Simulation summary

With GGA-PBEsol, we obtain for Co2VGe (Fm-3m) a magnetic moment of 0.65 μB/atom.
With rev-vdW-DF2+U, we obtain for CoCdSe2 (Cm) a magnetic moment of 0.00 μB/atom.
Calculations on PbFe2SrO6 (P4/mmm) with r²SCAN yield a magnetic moment of 0.74 μB/atom.
Calculations on CrS2 (Fd-3m) (FM state) with r²SCAN yield a magnetic moment of 0.70 μB/atom.
With GGA-PBEsol, we obtain for CuIrF8 (Imm2) a magnetic moment of 0.20 μB/atom.
Calculations on CrTe2 (Pa-3) with LDA yield a magnetic moment of 0.78 μB/atom. In experiments on CrTe2 (P-3m1), the saturation moment per atom is 0.7 μB (magnetisation).
Calculations on MnHfBa2O6 (P4/mmm) with BLYP (remark: not the ground state) yield a magnetic moment of 0.30 μB/atom.
Calculations on CoFeGeSi (P2_1) with rSCAN yield a magnetic moment of 0.28 μB/atom.